CuFeO(PO4) (Pnma): theory against experiment

Volume
- calculated, DFT (r2SCAN): 10.84 Å³/atom
- calculated, r2SCANh: 10.76 Å³/atom
- calculated, r2SCAN+U: 10.85 Å³/atom
- measured: 10.77 Å³/atom (diffraction)